KBO2 (R-3c): theory against experiment

Lattice constant c: lab: 7.35 Å; 7.34 Å (diffraction); 7.33 Å | calculated: r²SCAN+D3 7.108 Å; LAK 7.159 Å; AM05 7.471 Å; DFT-r2SCAN 7.241 Å; DFT-PBEsol 7.263 Å; optB88-vdW 7.124 Å; rev-vdW-DF2 7.168 Å; B3LYP 7.554 Å; DFT-HSE06 7.425 Å; optB86b-vdW 7.124 Å; r²SCAN+D4 7.153 Å; DFT-PBE 7.537 Å; DFT (LDA) 6.956 Å; PBE0 7.434 Å
Lattice constant a: lab: 12.77 Å; 12.79 Å; 12.76 Å (diffraction) | calculated: DFT-PBEsol 12.71 Å; SCAN 12.72 Å; DFT-r2SCAN 12.76 Å; BEEF-vdW 12.98 Å; DFT (LDA) 12.52 Å; PBE0 12.77 Å; r²SCAN+rVV10 12.72 Å; revPBE+D3 12.91 Å; HSE06+D3 12.7 Å; MS2 12.74 Å; DFT-PBE 12.86 Å; r²SCAN0 12.7 Å; rev-vdW-DF2 12.79 Å; DFT-HSE06 12.77 Å
Density: lab: 2.3 g/cm³ (298 K) | calculated: r²SCAN+rVV10 2.47 g/cm³; DFT-r2SCAN 2.4 g/cm³
Volume: lab: 14.37 Å³/atom (diffraction) | calculated: DFT-PBE 14.99 Å³/atom; HSEsol 13.96 Å³/atom; DFT-HSE06 14.45 Å³/atom; revTPSS 14.7 Å³/atom; DFT (LDA) 13.12 Å³/atom; r²SCAN+D3 13.84 Å³/atom; revPBE 16.13 Å³/atom; rVV10 14.08 Å³/atom; rev-vdW-DF2 14.11 Å³/atom; DFT-r2SCAN 14.17 Å³/atom; DFT-PBEsol 14.13 Å³/atom; PBE+D3 14.29 Å³/atom; PBE0 14.59 Å³/atom; MACE-MPA-0 (a learned potential that was trained on PBE), at its own relaxed structure and not DFT's 15.16 Å³/atom
Formation energy: lab: -981.6 kJ/mol, or -2.543 eV/atom (formation enthalpy, 298.15 K); -994.96 kJ/mol, or -2.578 eV/atom (formation enthalpy, 298 K) | calculated: rev-vdW-DF2 -2.417 eV/atom; vdW-DF-cx -2.369 eV/atom; PET-OMat (a learned potential that was trained on PBE), at its own relaxed structure and not DFT's -2.299 eV/atom; DFT-HSE06 -2.372 eV/atom; DFT (LDA) -2.552 eV/atom; DFT-r2SCAN -2.467 eV/atom; B3LYP -2.517 eV/atom; PBE0 -2.372 eV/atom; r²SCAN+rVV10 -2.499 eV/atom; revTPSS -2.285 eV/atom; RPBE -2.19 eV/atom; DFT-PBE -2.297 eV/atom; DFT-PBEsol -2.337 eV/atom; RPA, on the r²SCAN structure -2.52 eV/atom